Computed values

Zn2Mn3O8 (zinc manganese oxide) (C2/m)
functional: r²SCAN
average volume per atom: 10.2 Å³/atom

ordered Mg0.75Cd0.25Se (P-43m)
functional: r2SCAN+U, scaled to measurement
r2SCAN+U-derived photon energy of Mn(II) emission: 2.33 eV

ZrTi4N (C2/c), pH: 0
functional: a Pourbaix diagram (r2SCAN, with tabulated energies of ions and oxides)
Pourbaix decomposition energy at pH 0 and 0.3 V: 4.39 eV atom⁻¹
dissolved plus gaseous atom fraction on an O- and H-free basis (pH = 0, E = 0.3 V): 83 %
V(O-containing solid products)/V(parent) at pH 0, E = 0.3 V: 0.4

AgCd2AlTe4 (I-42m), interstitial Mg
functional: r2SCAN+rVV10, against HSE06's band edges
donor energy level below the bottom of the conduction band: 0.02 eV
deepest defect level measured from the nearest band edge: 0.07 eV

Lu8MnGe3O20 (P1)
functional: r²SCAN
calculated energy gap: 1.29 eV

ordered HgBeTe1.9375Se0.0625 (C2)
functional: HSEsol
calculated band gap with SOC: 1.51 eV
density: 7.12 g/cm³
decomposition energy (negative if stable): 25 meV atom⁻¹

ScGaO3 (scandium gallium oxide) (P6_3cm)
functional: HSE
HSE06 Fermi surface complexity factor for electrons: 1
smallest principal electron effective mass (HSE06): 0.42 m0
maximum eigenvalue of the electron effective mass tensor at the HSE06 level: 0.49 m0
smallest HSE06-calculated vertical energy difference between the electron band and the next band near the CB edge: 0.92 eV
assured HSE06 conduction-band complexity factor: 1
assured electron density-of-states effective mass (HSE06): 0.43 m0

tetragonal SrTiO3 (I4/mcm)
functional: r²SCAN
average volume per atom: 11.9 Å³/atom
experimental value: volume = 11.84 Å³/atom (diffraction)

Ba3AlAs3 (Cmce)
functional: r2SCAN+rVV10
average volume per atom: 32.4 Å³/atom
experimental value: volume = 32.33 Å³/atom (200 K, diffraction)

TeSe3O (P1)
functional: DD-r2SCANH with spin-orbit coupling
calculated energy gap: 1.81 eV

HfSiS (P4/nmm)
functional: r²SCAN
bulk modulus B: 140 GPa

face-centered cubic Pt
functional: r²SCAN
density: 21.18 g/cm³
decomposition energy (negative if stable): 2 meV atom⁻¹
cohesion energy: 5.65 eV atom⁻¹
experimental value: density = 21450 kg/m³, or 21.45 g/cm³ (cubic, 293 K), cohesive energy = 5.85 eV per atom (298 K)